formula, space group, case, theory, remark, result, observed
rhombohedral CdScInO₄, R3m, uniaxially strained by +3% along [0001], DFT (r2SCAN), -, CBM effective mass 0.27 mₑ, -
TaW3S4Se4, P3m1, "-1.5% uniaxial strain along [1-100], other dimensions held", DFT (r2SCAN), -, D(E) averaged from about 0.4 eV below to about 0.4 eV above E_F 0.186 states/eV per atom, -
orthorhombic HfTi₂VSi₄, Pmmm, -, optB86b-vdW, doubtful: it includes the strain energy of another functional's geometry, enthalpy of formation -0.43 eV/atom, -
tetragonal Mn₆IrNiN₂, P4/mmm, at 10 GPa, DFT-LDA, -, length of lattice vector a 3.623 Å; c-axis length 7.234 Å; ρ 10.64 g/cm^3; avg. NN distance r_NN 1.955 Å; shortest Ni nearest-neighbour distance 2.560 Å; largest Ni–ligand distance in the first coordination shell 2.562 Å, -
monoclinic IrBi₂, P2₁/c, -, MACE-MPA-0 (machine-learned potential), -, atomic volume 25.5 Å3/atom, -
rhombohedral HfNb₃WC₅, R3m, "+1% (0001) biaxial strain, out-of-plane dimension fixed", DFT (PBEsol), -, avg. NN distance r_NN 2.227 Å; shortest C nearest-neighbour distance 2.176 Å; largest C–ligand distance in the first coordination shell 2.292 Å, -
monoclinic Li₃Al₂Bi₂, C2/m, biaxially strained by +1% in the (010) plane, DFT (PBEsol), -, length of lattice vector a 16.83 Å; lattice constant b 4.506 Å; c-axis length 4.407 Å; ρ 5.032 g/cm^3; avg. NN distance r_NN 2.822 Å; shortest Bi nearest-neighbour distance 2.791 Å, -
monoclinic In₂GaAl₃Sb₆, Cm, -, DFT (PBE), -, ρ 4.785 g/cm^3; avg. NN distance r_NN 2.721 Å; length of lattice vector a 16.69 Å; lattice constant b 4.487 Å; c-axis length 10.70 Å; cell angle beta (conventional cell) 105.8 °, -
TiTaC2, R-3m, -3% biaxial strain in the (0001) plane, DFT (PBEsol), -, calculated electronic band gap 0.00 eV, -
cubic SnTiO3, Pm-3m, -, DFT (PBE), -, direction-averaged hole mass m_h (harmonic mean) 0.367 mₑ, -
cubic double perovskite Ba₂BiTaO₆, -, "+2% [001] uniaxial strain, lateral dimensions fixed", HSE06@PBE, -, calculated electronic band gap 3.85 eV, "Ba2BiTaO6 (R-3): band gap 3.2 eV (film, 40 nm, optical absorption)"
3C-AlN, -, "+1.5% [111] uniaxial strain, lateral dimensions fixed", DFT (PBE), -, avg. NN distance r_NN 1.913 Å; shortest Al nearest-neighbour distance 1.913 Å; largest Al–ligand distance in the first coordination shell 1.926 Å, -